- ScAlN2 (C2/m), -1% uniaxial strain along [100]: B3PW91 calculated lowest direct bandgap 3.267 eV
- HgCd$_2$S$_2$Te (P3m1): HISS calculated lowest direct bandgap 0.446 eV, hole effective mass (harmonic mean over directions) 0.223 m_0
- Ba$_3$HgN$_2$O (P4/mmm): OFR2 calculated lowest direct bandgap 0.285 eV
- Na$_2$Ga$_2$O$_2$SSe (Pm), -2% equibiaxial strain in (001): evGW0@r²SCAN calculated lowest direct bandgap 4.570 eV
- BaMgTiSe$_4$ (P4/nbm): DFT (LDA) calculated lowest direct bandgap 1.949 eV
- Tl$_2$ZrBr$_5$I (I4mm), in the unit cell of Cs$_2$ZrBr$_5$I: hybrid DFT (HSE06) calculated lowest direct bandgap 3.176 eV
- B$_4$PAsSb$_2$ (Pmm2), 12 GPa: hybrid DFT (HSE06) calculated lowest direct bandgap 0.809 eV
- Sc3Bi2AgSe8 (R3m): DD-RSH-CAM+SOC calculated lowest direct bandgap 1.236 eV
- MgCdZn$_2$S$_4$ (R3m), uniaxial strain ε = -2.4% along [11$\bar{2}$0]: MS1 calculated lowest direct bandgap 2.129 eV
- SiP (silicon phosphide) (P$\bar{3}$m1), +2% equibiaxial strain in (0001): HSE06+D3(BJ) calculated lowest direct bandgap 2.363 eV; vs experiment: unstrained SiP (Cmc21): band gap = 1.71 eV
- Ag2PbSe2O8 (R-3m): DSH calculated lowest direct bandgap 5.672 eV
- Ca3N2 (P-3m1): revTPSS calculated lowest direct bandgap 1.862 eV; vs experiment: Ca3N2 (α, anti-bixbyite, Ia-3): band gap = 1.55 eV